Calculated properties

hexagonal ordered Mg0.75Hg0.25 (space group P63/mmc)
functional: r2SCAN
cell volume per atom: 21.5 Å^3/atom
measured: volume = 22.16 Å³/atom (diffraction)

monoclinic Ge1 Ni1 P1 (space group P21/c)
functional: r2SCAN
density: 6.23 g/cm^3
E_hull (compound itself excluded from the hull): 47 meV per atom
energy of cohesion: 4.25 eV/atom
Fermi-level density of states: 0.13 per eV per atom

rhombohedral Ti-Ni-Be compound Ti2Ni2Be15 (space group R-3m)
functional: the RPA on the volume (on r2SCAN's orbitals)
V_RPA: 9.05 Å^3/atom

alpha-zinc pyrovanadate
functional: r2SCAN
bulk modulus B: 62 GPa
measured: bulk modulus = 58 GPa (powder, synchrotron XRD under pressure)